Computed values

formula; symmetry; system; functional; remark; result; observed
TiVC; R3m; -; PET-OMAD-S (machine-learned potential); -; "elastic stiffness c44 25.66 GPa; Poisson's ratio (Hill) 0.373; longitudinal wave speed cL in a polycrystal 6.752 km/s; transverse sound velocity vt of the polycrystalline aggregate 3.040 km/s; ΘD (elastic) 450.2 K"; -
MoW3Ru10Cu2; Imm2; -; PET-OMAD-S (machine-learned potential); -; "isotropic shear modulus μ (Hill approximation) 130.7 GPa; E_VRH 341.1 GPa; max. Γ phonon freq. (computed cell) 268.4 cm^-1; alloy formation enthalpy from the Amm2 parent compounds W2Ru5Cu and Mo2Ru5Cu 0.325 meV/atom; Poisson's ratio (Hill) 0.305; longitudinal wave speed cL in a polycrystal 5.851 km/s"; -
InNiO3; R3c; -; PET-OMat-S (machine-learned potential); -; volume per atom 11.2 Å3/atom; -
TlHfSe2Cl; P2_1/m; (100) surface, 8.2 Å thin film; HSE12; -; conduction band minimum below the vacuum level 3.57 eV; -
PtAg2; P-3m1; (10-11) surface, 11.4 Å thin film; DFT-r2SCAN; -; work function 4.56 eV; -
Mg2Cd2Se3Te; C2; -; DFT-PBEsol; -; "isotropic shear modulus μ (Hill approximation) 14.36 GPa; E_VRH 39.03 GPa; Poisson's ratio (Hill) 0.359"; -
MnPt2Sn4; R-3m; -; DFT-r2SCAN; -; volume per atom 21.6 Å3/atom; -
Ti3Al2; R-3m; neutral Ti vacancy (V_Ti) (next to 6 Al and 8 Ti), 35-atom host supercell, Ti-rich regime; PET-OMat-S (machine-learned potential); -; energy of formation 1.75 eV; -
HfVSnS6; Cm; -; GW (G0W0 from r2SCAN); doubtful; calculated Eg 0.54 eV; -
TiTa2Ru5Al2; P4/mmm; (110) surface, 8.7 Å thin film; DFT-HSE06; -; calculated Eg 0.00 eV; -
Fr4ZnP2; R-3m; neutral Fr vacancy (V_Fr) (6-fold site), 28-atom simulation cell, with respect to the elemental phases; DFT-PBEsol; -; energy of formation 1.38 eV; -
Ni3Fe; P63/mmc; -; DFT-r2SCAN; -; volume per atom 10.8 Å3/atom; Ni3Fe (Pm-3m): volume 11.14 Å³/atom (diffraction)
Mg2Cd2AsSe2I; P1; -; DFT (LDA); -; calculated Eg 1.00 eV; -
Zr3TiN; R-3m; C at the N position (C_N), substituted fraction x = 1/7; DFT-PBEsol; -; mean density of states in a window of roughly ±0.4 eV centred on EF 0.938 states/eV per atom; -
Sc2AlN3; I4/mmm; -; mTASK; -; harmonic mean of the directional hole effective masses 0.347 m₀; -
MgZr3Co2; P4/mmm; -; DFT-PBEsol; -; formation energy -0.16 eV per atom; -